We ran DFT-PBE on ScYN₂ (110) [P4/mmm, #123] (4.7 Å film) and found that its electron affinity is 2.40 eV. When the (010) surface of PtNiGe2 [Pmc21] (6.0 Å film) is calculated with DFT-PBE, the work function is 4.58 eV. When an In dopant on a Cd site in PbCdLi₂ [Fm3̄m, #225] (1 in 8) is calculated with DFT-r2SCAN, the substitution energy is -0.16 eV. When a neutral Mg vacancy in Ga₃Mg [P6₃/mmc, #194] (24-atom cell, Mg-rich) is calculated with DFT (LDA) (remark: doubtful: it includes the strain energy of another functional's geometry), the formation energy is 0.61 eV. We ran DFT-PBE on the (110) surface of Ni2Si [Fm-3m] (16.9 Å film) and found that its density of states within about 0.2 eV of the Fermi level is 0.572 states/eV per atom. When a neutral Sn-on-Si antisite (site 2 of 2) in SnGe3Si2N8 [Pm] (42-atom cell) is calculated with DFT-PBEsol, the mean outward shift of the defect site's first shell of neighbours is 0.243 Å and the largest shift of a host atom is 0.478 Å. We ran DFT (LDA) on SnSiGe2S4Se4 [Pm] (remark: doubtful) and found that its density of states within about 0.4 eV of the Fermi level is 0.158 states/eV per atom. As measured, CrNaSe2 (R-3m) has an ordered moment of 2.3 μB (for Cr, neutron diffraction). We ran PBE0 on CrNaSe₂ [R3̄m, #166] and found that its theoretical widest gap near the Fermi level is 2.177 eV, its theoretical gap between filled and empty levels is 2.177 eV and its largest spin moment on one atom is 3.137 μB. We ran DFT-PBEsol on β-antimony dioxide (001) (11.7 Å film) and found that its work function is 5.39 eV. We ran DFT-PBEsol on CoFe [R-3m] (remark: doubtful) and found that its density of states within about 0.2 eV of the Fermi level is 1.117 states/eV per atom and its spin polarisation near the Fermi level is -54.81 %. We ran rSCAN on Mg₂TlCsCl₆ [P6̄m2, #187] (remark: doubtful: it includes the strain energy of another functional's geometry) and found that its formation energy is -2.00 eV per atom. When a (110)-oriented film of boron antimonide (about 8 Å thick) is calculated with DFT-r2SCAN, the ionization potential is 4.96 eV. We ran DFT-PBE on the (100) surface of orthorhombic MgGeN2 [Pna21] (13.9 Å film) and found that its ionization potential is 4.83 eV. When zirconium(IV) oxide (100) [P4₂/nmc, #137] (3.6 Å film) is calculated with TPSS, the ionization potential is 6.11 eV. In the lab, CrB4 (Immm) shows a volume of 7.45 Å³/atom (diffraction). When CrB4 [Immm] is calculated with DFT-PBEsol, the volume is 7.3 Å³ per atom. We ran DFT-PBE on a neutral N vacancy (site 8 of 8) in HfSi₂N₄ [Pm, #6] (28-atom cell) (remark: doubtful) and found that its net spin moment of the cell is 0.500 μB and its largest spin moment on one atom is 0.132 μB. We ran DFT-r2SCAN on a B dopant on a N site (site 1 of 2) in Ti₅C₂N₃ [C2/m, #12] (4.76% B) and found that its lattice constant a is 10.02 Å, its lattice constant b is 3.021 Å, its lattice constant c is 7.415 Å, its mean distance from the doped site to its 6 nearest neighbours is 2.159 Å and its change in volume per atom is 0.496 %. When a (001)-oriented film of NiCoGeSi (about 9 Å thick (on the ordered crystal's own axes), with Ir for the outermost Co) is calculated with DFT-r2SCAN, the density of states within about 0.2 eV of the Fermi level is 0.294 states/eV per atom. When a neutral Pt vacancy in PtLi [P6̄m2, #187] (36-atom cell, Pt-rich) is calculated with PW91 (remark: doubtful: it includes the strain energy of another functional's geometry), the formation energy is 2.30 eV. We ran DFT-r2SCAN on Nb substituting for Al in B2 AlRu [Pm-3m] (25% Nb) and found that its lattice constant a is 3.030 Å, its mean distance from the doped site to its 8 nearest neighbours is 2.624 Å and its change in volume per atom is 4.944 %. When the (010) surface of Ni2GeSi [Pmn21] (10.8 Å film) is calculated with DFT-PBE, the mean distance to the nearest neighbour is 2.330 Å, the distance between the film's outermost nuclei is 9.971 Å and the shortest distance between two atoms is 2.267 Å. When cobalt distannide [I4/mcm, #140] is calculated with r2SCAN+rVV10, the formation energy is 0.05 eV per atom. When ZnMgF₄ [I4₁md, #109] is calculated with DFT-PBEsol, the bulk modulus is 104 GPa. When InAg [C2/m, #12] is calculated with DFT-r2SCAN, the density of states within about 0.2 eV of the Fermi level is 0.305 states/eV per atom and the mean Fermi velocity is 12.68 10⁵ m/s.